{"compound": "monoclinic AsMg2P3Sn2", "space_group": "C2, No. 5", "system": "+1.5% equibiaxial strain in (001)", "method": "PET-MAD-S 1.6 (machine-learned potential)", "volume [Å³ per atom]": 26.2}
{"compound": "MgLaAuGa", "space_group": "F-43m", "method": "MS-PBEl", "mean Fermi velocity [10⁵ m/s]": 6.975}
{"compound": "gray selenium", "method": "HSE06+D3", "volume [Å³ per atom]": 29.5, "measured": "volume 27.26 Å³/atom (diffraction)"}
{"compound": "cubic F6LaW", "space_group": "Fm-3m, No. 225", "system": "fixed ScWF6 cell", "method": "r2SCAN", "lowest optical phonon at the zone centre (negative if imaginary) [cm⁻¹]": -201.8}
{"compound": "orthorhombic Ca3O4Zn", "space_group": "Cmmm, No. 65", "method": "optB88-vdW", "volume [Å³ per atom]": 12.9}
{"compound": "MgCdZn4Se2Te4", "space_group": "C222", "system": "+2.4% shear strain between [100] and [010]", "method": "HSE06", "calculated smallest direct gap [eV]": 2.041}
{"compound": "trigonal AgBiGe", "space_group": "P3m1, No. 156", "system": "fixed AuGeBi cell", "method": "HSE06", "lowest optical phonon at the zone centre (negative if imaginary) [cm⁻¹]": 71.43}
{"compound": "trigonal Cd4HgS6Zn", "space_group": "P3m1, No. 156", "method": "r2SCAN", "formation energy [eV per atom]": -0.73}
{"compound": "rhombohedral CoLa6O12", "space_group": "R-3, No. 148", "method": "r2SCAN", "remark": "without LO-TO splitting", "highest zone-center phonon frequency [cm⁻¹]": 558}
{"compound": "trigonal CdMgSSe", "space_group": "P3m1, No. 156", "system": "under an applied pressure of 2 GPa", "method": "r2SCAN+D4", "mean electronic relative permittivity": 4.821, "long-wavelength refractive index (mean over directions)": 2.196}
{"compound": "rhombohedral Nb3W4", "space_group": "R-3m, No. 166", "method": "LDA", "density of states within about 0.2 eV of the Fermi level [states/eV per atom]": 0.468}
{"compound": "orthorhombic MoC (molybdenum monocarbide)", "space_group": "Cmcm, No. 63", "system": "fixed MoB cell", "method": "HISS", "calculated band gap [eV]": 0.00, "measured": "unstrained MoC (NaCl type, Fm-3m): band gap 0 eV (a metal, no gap)"}